Simulation summary

[PET-OMat-S (machine-learned potential)] Pb2Se3Te3Zr2 [Amm2, no. 38] (remark: without LO-TO splitting): highest optical phonon frequency at Γ = 270 cm⁻¹
[DFT-PBEsol] K2NbO6Ta [P4/mmm, no. 123], shear strain of +1.2% between the [100] and [001] directions (remark: without LO-TO splitting): highest optical phonon frequency at Γ = 819 cm⁻¹
[MACE-MPA-0 (machine-learned potential)] O6Pb2SnTi [P4mm, no. 99] (remark: without LO-TO splitting): highest optical phonon frequency at Γ = 740 cm⁻¹
[MACE-MPA-0 (machine-learned potential)] V2WMo2C5 [R-3m] (remark: without LO-TO splitting): highest optical phonon frequency at Γ = 630 cm⁻¹
[PET-OMAD-S+D3(BJ) (machine-learned potential)] α-lithium nitride, (0001) plane strained biaxially by -0.5% (remark: without LO-TO splitting): highest optical phonon frequency at Γ = 756 cm⁻¹
[SevenNet-0 (machine-learned potential)] niccolite (nickel arsenide), (0001) plane strained biaxially by -1.6% (remark: without LO-TO splitting): highest optical phonon frequency at Γ = 189 cm⁻¹
[PBE+D3(BJ)] In2NSb [P-4m2, no. 115] (remark: without LO-TO splitting): highest optical phonon frequency at Γ = 390 cm⁻¹
[PET-OMat-S (machine-learned potential)] W4N3 [I4/mmm] (remark: without LO-TO splitting): highest optical phonon frequency at Γ = 600 cm⁻¹
[PET-MAD-S 1.6 (machine-learned potential)] Al3AsGa3P5 [Pmm2, no. 25] (remark: without LO-TO splitting): highest optical phonon frequency at Γ = 452 cm⁻¹
[DFT-PBE] fluorite-type nickel disilicide, +1.2% axial strain in the [001] direction (remark: without LO-TO splitting): highest optical phonon frequency at Γ = 321 cm⁻¹
[PBE+D3(BJ)] MoS2Se2W [P-6m2, no. 187], (0001) plane strained biaxially by -4.5% (remark: without LO-TO splitting): highest optical phonon frequency at Γ = 444 cm⁻¹
[DFT-r2SCAN] vacancy-ordered double perovskite cesium hexachlorostannate (remark: without LO-TO splitting): highest optical phonon frequency at Γ = 298 cm⁻¹; vs measured: highest zone-centre phonon = 308 cm⁻¹ (vacancy-ordered double perovskite, powder, Raman spectroscopy)
[DFT-PBEsol] aluminum nitride (AlN), +3% axial strain in the [11-20] direction (remark: without LO-TO splitting): highest optical phonon frequency at Γ = 707 cm⁻¹; vs measured: AlN (F-43m): highest zone-centre phonon = 646 cm⁻¹ (film, infrared spectroscopic ellipsometry)
[SevenNet-0 (machine-learned potential)] Ba2CuTe3 [P-6, no. 174] (remark: without LO-TO splitting): highest optical phonon frequency at Γ = 214 cm⁻¹
[DFT-PBEsol] HfO9Pb3Zr2 [P3m1, no. 156] (remark: without LO-TO splitting): highest optical phonon frequency at Γ = 783 cm⁻¹
[PET-OMat-S (machine-learned potential)] Ti4Ir7Co [C2/m] (remark: without LO-TO splitting): highest optical phonon frequency at Γ = 315 cm⁻¹